Computed values

compound  space group  case  method  remark  mean atomic volume [Å3/atom]  measured
rutile VO2  P42/mnm  started as rutile  PBE  -  10.0  volume = 9.77 Å³/atom (diffraction)
monoclinic Ta3Te5Se  Cm, no. 8  -  r2SCAN  -  25.6  -
tetragonal Co3Pd  P4/mmm, no. 123  -  PBEsol  -  11.6  -
tetragonal MgRbCsSe2  P-4m2, no. 115  -  r2SCAN  -  35.5  -
orthorhombic GeHf2O6  C222, no. 21  -  CHGNet 0.3.0 (machine-learned potential)  -  21.9  -
tetragonal ZrO2  P42/nmc, no. 137  +3.6% biaxial strain in the (001) plane  rigid-ion Morse (force field)  doubtful  11.7  unstrained ZrO2 (P42/nmc): volume = 11.16 Å³/atom (diffraction)
Cr3Si-type Nb3Si  -  -  PBE  -  16.7  Nb3Si (Pm-3m): volume = 18.79 Å³/atom (diffraction)
rhombohedral ordered Mg0.5Zn0.5O  R-3m, no. 166  -1.5% biaxial strain in the (0001) plane  rigid-ion Morse (force field)  -  9.1  -
CaPb5SnGeO2  Amm2  -  LDA  -  23.1  -
zircon-type LuPO4  I41/amd  -  PBEsol  -  11.5  volume = 11.44 Å³/atom (298 K, diffraction)
tetragonal ordered SrHf0.5Ti0.5O3  P4/mcc, no. 124  -  PBEsol  -  12.6  -
monoclinic SnZrS2Se2  Pm, no. 6  +1.2% biaxial strain in the (100) plane  PBE+D3(BJ)  -  24.2  -
ScCu2GaO4  P-3m1  -0.8% uniaxial strain along [0001]  MACE-MPA-0 (machine-learned potential)  -  12.4  -
rhombohedral CuAl  R-3m, no. 166  -  EAM (force field)  doubtful: it relaxed to a cell whose proportions differ from the given one's by over 8%  14.4  CuAl (C2/m): volume = 14.03 Å³/atom (diffraction)
ilmenite-type MnGeO3  R-3, no. 148  -1.2% uniaxial strain along [0001]  r2SCAN  -  10.4  unstrained MnGeO3 (Pbca): volume = 12.20 Å³/atom (diffraction)
orthorhombic VAlAs2I2  Amm2, no. 38  +3% uniaxial strain along [100]  PBE+D3(BJ)  -  25.8  -